According to r²SCAN0, auric oxide (Au2O3) [#43] (non-spin-polarized) has a formation energy of 0.0 eV/atom. In the lab, Au2O3 (Fdd2) shows a formation enthalpy of -13 kJ/mol (powder, differential scanning calorimetry of thermal decomposition).
At the r²SCAN+rVV10 level, ordered Hg0.5Zn0.5Te [#122] shows a formation energy of -0.3 eV/atom.
According to r²SCAN+rVV10, NiRu3Ga4 [#47] has a formation energy of -0.4 eV/atom.
According to hybrid DFT (HSE06), Bi3AsTe6 [R3m] has a formation energy of -0.2 eV/atom.
According to HSEsol, lithium metagermanate (Li2GeO3) [#36] has a formation energy of -2.1 eV/atom.
At the hybrid DFT (HSE06) level, LiYSiO4 [#14] shows a formation energy of -3.1 eV/atom.
According to DFT (r2SCAN), Mn2Cr3O12 [P21/c] has a formation energy of -1.8 eV/atom.
At the DFT (r2SCAN) level, RhGa2 [#225] shows a formation energy of -0.5 eV/atom.